Computed values

With HSE06, we obtain for ordered In0.6Al0.4P0.4Sb0.6 [R3m] (-1.5% uniaxial strain along [1-100]) a volume of 29 Å³/atom.
With r²SCAN+SOC, we obtain for Cd2OSe [P3m1] (at 1 GPa) a theoretical band gap of 0.0 eV.
Calculations on TaGe [I41md] with HSE12s yield a theoretical band gap of 0.0 eV.
With r2SCAN, we obtain for ordered BeCdSe1.5Te0.5 [Pm] a hole mass (harmonic mean over directions) of 0.357 m_e.
With HSE03, we obtain for RbNbS2 [P-6m2] (on the lattice of KNbS2) a theoretical smallest direct gap of 1.420 eV.
Calculations on Hg4Cd2STe5 [P3m1] (+0.5% uniaxial strain along [1-100]) with r2SCAN yield a volume of 34 Å³/atom.
With HSE06+D3(BJ), we obtain for MoSeTe [Pm] (remark: without LO-TO splitting) a highest zone-center phonon of 343 cm-1.
Calculations on WMoPt2 [I4/mmm] with LDA yield a density of states within about 0.2 eV of the Fermi level of 0.759 states/eV per atom and a mean Fermi velocity of 4.031 10⁵ m/s.
Calculations on B2PAs [P-4m2] (+1.5% biaxial strain in the (100) plane) with PET-OMat-S (machine-learned potential) yield an energy relative to the unstrained cell of 6.367 meV/atom and a mean in-plane stress, positive in tension of 5.164 GPa.
With HSE06, we obtain for MgGa2Ge [P4/mmm] (remark: without LO-TO splitting) a highest zone-center phonon of 222 cm-1.
With HSE06+D3, we obtain for BiTlCl6 [P312] a volume of 31 Å³/atom.
Calculations on PdS [P42/mmc] with PBEsol yield an elastic constant C44 of 13.04 GPa, a highest zone-centre vibration of the computed cell of 415.9 cm⁻¹, a Poisson's ratio (Hill average) of 0.417, a longitudinal speed of sound in a polycrystal of 4.774 km/s, a transverse speed of sound in a polycrystal of 1.802 km/s and an elastic Debye temperature of 230.6 K.
Calculations on PdNiP [P-62m] with SevenNet-0 (machine-learned potential) (remark: without LO-TO splitting) yield a highest zone-center phonon of 289 cm-1.
With MACE-MPA-0 (machine-learned potential), we obtain for Nb3B4 [Immm] (-0.8% biaxial strain in the (100) plane) a volume of 11 Å³/atom. When unstrained Nb3B4 (Immm) is measured, the volume is 10.97 Å³/atom (diffraction).
With N12, we obtain for Mg3AsCl3 [Pm-3m] a theoretical band gap of 2.4 eV.
With LDA, we obtain for SnAg2TeO6 [R3] (remark: doubtful: it includes the strain energy of another functional's geometry) a formation energy of -1.2 eV/atom.